When LiFeO2 (disordered rock salt, Fm-3m) is measured, the bulk modulus is 152.8 GPa (300 K, synchrotron powder XRD). Calculations on t-lithium iron(III) oxide (Pna21) with r2SCAN+U yield a K_0 of 88 GPa.

Calculations on rhombohedral Sn3Sb2Te6 (R-3m) with r2SCAN+rVV10 yield an average volume per atom of 33 Å³ per atom.

With r2SCAN+rVV10, we obtain for monoclinic PtVSbS6 (P2/c) a formation energy per atom of -0.6 eV per atom.

With r2SCAN+rVV10, we obtain for trigonal ScNbSe4 (P-3m1) an average volume per atom of 25 Å³ per atom.

With r2SCAN, we obtain for orthorhombic Zr2Cr3Si5 (Ibam) (remark: the magnetic order is undecided) a net spin moment of 0.0 μB per atom.

Calculations on tetragonal CrCoAl2 (P4/mmm) (double counting: fixed, bands: pbesol, kelvin: 600) with PBEsol+DMFT at 600 K with a fixed double counting yield a minimum of the magnetic-ion character at the VBM and at the CBM (DMFT, 0 if gapless or if the gap is set by a wide band) of 0.00 %.

With r2SCAN, we obtain for Ti3Nb2Mn5 (Cm) a theoretical E_g of 0.0 eV.

With r2SCAN+rVV10, we obtain for orthorhombic ErH2(BH4) (Ibam) a formation energy per atom of -0.4 eV per atom.

With r2SCAN+rVV10, we obtain for Ni2GaSiS4 (I-4) a crystal density of 4.24 g/cm^3, an energy relative to competing phases of 173 meV per atom, an energy of cohesion of 4.25 eV per atom and an electronic density of states at the Fermi level N(E_F) of 0.14 per eV per atom.

Calculations on orthorhombic LiNi5CoO8 (Immm) with r2SCAN+U yield a crystal density of 5.87 g/cm^3, an energy relative to competing phases of 54 meV per atom and an electronic density of states at the Fermi level N(E_F) of 0.17 per eV per atom.

With r2SCAN, we obtain for tetragonal Lu2TiTa2Ru10Sn5 (I4/mmm) a crystal density of 12.08 g/cm^3, an energy relative to competing phases of 17 meV per atom, an energy of cohesion of 5.96 eV per atom and an electronic density of states at the Fermi level N(E_F) of 0.05 per eV per atom.

Calculations on cubic Th2IrCd (Fm-3m) with r2SCAN yield an average volume per atom of 25 Å³ per atom.

Calculations on trigonal CoRu2 (P-3m1) (double counting: fixed, bands: pbesol, kelvin: 600) with PBEsol+DMFT at 600 K with a fixed double counting, paramagnetic yield a charge gap of the paramagnetic DMFT solution of 0.0 eV, a ratio of the DMFT effective mass to the band mass of 2.05, an electronic specific heat coefficient γ per formula unit from dynamical mean-field theory of 26.4 mJ/(mol K²), a maximum single-axis long-lived local moment of the paramagnetic phase from DMFT of 0.95 μB and a max. local √⟨m_z²⟩ (DMFT) of 1.72 μB.

Calculations on rhombohedral Gd3In5O12 (R-3) with HSE06 yield a theoretical smallest direct band-gap energy E_g,dir of 3.35 eV.

With r2SCAN, we obtain for a (11-2)-oriented triclinic TcAs4 surface (P-1) a surface formation energy of 0.9 J m-2.

With r2SCAN, we obtain for hexagonal HfNbMn3Ga (P63mc) a rigidity modulus of 91 GPa and an elastic modulus (E) of 208 GPa.

With diffusion Monte Carlo on cohesion (with LDA's fixed nodes, against r2SCAN+rVV10), we obtain for monoclinic Ca3Al2As4 (C2/c) a DMC correction to E_coh of -0.32 eV per atom.

Calculations on hexagonal BaY2SnSe6 (P-62m) with r2SCAN yield an average volume per atom of 33 Å³ per atom.

With r2SCAN+rVV10, we obtain for monoclinic PtGaTaTe5 (C2/m) (remark: the magnetic order is undecided) a site magnetic moment (max.) of 0.35 μB, a μ_0M_s of 0.02 T, an abs((N_↑ − N_↓)/(N_↑ + N_↓)) at E_F of 16 % and an energy of the lowest non-ferromagnetic order relative to the ferromagnetic state of 0.0 meV per magnetic atom.

Calculations on LaCu2InO5 (P1) with r2SCAN yield a formation energy per atom of -1.8 eV per atom.

With PBEsol, we obtain for a (111)-oriented orthorhombic KSrRhNbO6 surface (Fddd) a surface formation energy of 1.1 J m-2.

Calculations on orthorhombic Mn2FeB4 (Pmmm) with r2SCAN yield a rigidity modulus of 180 GPa and an elastic modulus (E) of 430 GPa.

With HSE06, we obtain for orthorhombic SrBr2 (strontium bromide) (Pbca) a theoretical smallest direct band-gap energy E_g,dir of 5.72 eV.

Calculations on a (011)-oriented double perovskite Sr2NiIrO6 surface (P21/c) with r2SCAN+U (remark: may be polar) yield a surface formation energy of 1.3 J m-2.